Computed values

| compound | symmetry | system | functional | remark | result | experiment |
|---|---|---|---|---|---|---|
| NiTiO3 | R3c | -2% biaxial strain in the (0001) plane | r2SCAN meta-GGA | - | maximum site-projected spin moment 1.580 μ_B; ΔE vs. the undeformed cell 9.113 meV/atom; half-trace of the in-plane stress tensor (compression negative) -7.082 GPa | unstrained NiTiO3 (trigonal, R-3): ordered moment = 2.2 μB (for Ni, 4.2 K) |
| InGeSbTe4 | #119 | at a pressure of 4 GPa | MACE-MPA-0 (machine-learned potential) | - | volume 28.9 Å3/atom | - |
| AlCl3 | #12 | - | PBE+D3(BJ) | - | wavenumber of the lowest-lying optical phonon at the Brillouin zone centre (negative if imaginary) 113.2 cm-1; average high-frequency dielectric constant 3.103; isotropically averaged refractive index n(λ → ∞) 1.761 | refractive index = 1.56 (at 589 nm) |
| CdPbSeTe | #160 | at a pressure of 6 GPa | HSE06 hybrid DFT | - | computed band gap Eg 0.23 eV | - |
| cubic NbN | - | - | DFT-LDA | - | N(E) within ~0.2 eV of EF 0.455 states/eV per atom; Fermi velocity averaged over the Fermi surface 8.725 10⁵ m/s | - |
| NaCl-type BaSe | - | at a pressure of 1 GPa | LAK | without LO-TO splitting | ω_max(Γ) 111 cm-1 | BaSe (Fm-3m) at ambient pressure: highest zone-centre phonon = 100 cm⁻¹ (infrared reflection TO mode) |
| Zr3Si5C8 | P3m1 | -1% uniaxial strain along [0001] | SevenNet-l3i5 (machine-learned potential) | - | volume 12.7 Å3/atom | - |
| Sn2TiSe6 | #148 | (0001) plane strained biaxially by -1.5% | PBE+D3(BJ) | - | N(E) within ~0.2 eV of EF 0.405 states/eV per atom; ΔE vs. the undeformed cell 3.211 meV/atom; half-trace of the in-plane stress tensor (compression negative) -1.496 GPa | - |
| KScHf2O6 | Amm2 | - | SCAN | doubtful: it includes the strain energy of another functional's geometry | formation energy from the elements -3.46 eV per atom | - |
| Mg5S2Se2Te | #107 | - | PET-MAD-S 1.6 (machine-learned potential) | - | volume 20.8 Å3/atom | - |
| orthorhombic PtSi | #62 | +4.5% [001]/[100] shear strain | GGA-PBEsol | - | N(E) within ~0.2 eV of EF 0.238 states/eV per atom | - |
| ordered Hf0.5Zr0.5O2 | #7 | (010) plane strained biaxially by +0.5% | HSE06@PBE | - | computed band gap Eg 5.72 eV | - |
| ErKH2 | #164 | - | GGA-PBEsol | - | magnetic moment 0.65 μB per atom | - |
| RuNi2Ge | #225 | - | AM05 | - | computed band gap Eg 0.00 eV | - |
| Mn3AgN | P-4m2 | -2% biaxial strain in the (001) plane | PET-OMat-S (machine-learned potential) | doubtful | volume 12.5 Å3/atom | unstrained Mn3AgN (Pm-3m): volume = 12.99 Å³/atom (diffraction) |
| TiZrBa2O6 | #123 | +0.5% axial strain in the [001] direction | MACE-MPA-0 (machine-learned potential) | - | ΔE vs. the undeformed cell 0.261 meV/atom; uniaxial tensile stress (negative in compression) 1.163 GPa | - |
| AlSc2LaN4 | #10 | fixed YSc2AlN4 cell | PET-OMAD-S (machine-learned potential) | - | incompressibility 215 GPa | - |
| PtNi | #187 | fixed NiAg cell | GGA-PBE | - | magnetic moment 0.50 μB per atom | unstrained Ni0.5Pt0.5 (alloy, Fm-3m): saturation moment per atom = 0.22 μB (average moment per atom) |
| Zr2SnSiO8 | #111 | at a pressure of 7.5 GPa | GGA-PBE | - | electron effective mass 0.82 m_0 | - |
| InSb | #71 | - | GGA-PBEsol | - | unit-cell edge length a 3.180 Å; b-axis lattice constant 5.581 Å; lattice constant c 6.012 Å; ρ 7.364 g/cm^3; average nearest-neighbor distance ⟨dNN⟩ 3.006 Å | a = 3.18 Å (synchrotron X-ray diffraction, on the paper's own axes); InSb (F-43m): density = 5.775 g/cm³ (298 K) |
| Ga3ScMg2O8 | #166 | - | mBJ | - | electron effective mass 0.44 m_0 | - |
| TiHf4C2N3 | #160 | -1.5% axial strain in the [0001] direction | rSCAN | - | N(E) within ~0.2 eV of EF 0.241 states/eV per atom | - |
| IrTiO3 | #161 | - | PET-OMat-S (machine-learned potential) | - | elastic stiffness coefficient c11 214.8 GPa; elastic stiffness coefficient c12 195.2 GPa; elastic stiffness coefficient c13 214.2 GPa; elastic stiffness coefficient c33 284.2 GPa; elastic stiffness coefficient c44 4.14 GPa | - |
| CsCdIBr2 | P4/mmm | - | HSE06 hybrid DFT | - | computed minimum vertical band gap 1.731 eV | - |
| CsMnCl3 | R-3m | +3% uniaxial strain along [1-100] | r2SCAN meta-GGA | not the ground state | electron effective mass 1.43 m_0 | - |
| Mn2P2S3Se3 | Cm | -1.5% biaxial strain in the (001) plane | rSCAN | - | magnetic moment 0.00 μB per atom | - |
| NaCl-type MgTe | - | - | GGA-PBEsol | - | εs 22.4 | MgTe (β, wurtzite, P63mc): static permittivity = 6.1 |
| FeO2 | Fd-3m | - | GGA-PBE | - | volume 10.7 Å3/atom | FeO2 (P1): volume = 14.21 Å³/atom (diffraction) |
| marcasite RuP2 | - | - | GGA-PBE | - | volume 14.7 Å3/atom | volume = 14.42 Å³/atom (diffraction) |
| Ag3AsSe3 | R3c | - | GGA-PBE | - | computed band gap Eg 0.48 eV | - |
| GaInCu2O4 | #12 | - | GGA-PBEsol | doubtful | mh* (harmonic average over directions) 2.827 m_0 | - |
| W3S5Se | - | sheet, uniaxially strained by +2.25% along a shortest lattice vector | r2SCAN meta-GGA | doubtful | valence band maximum below the vacuum level 5.60 eV | - |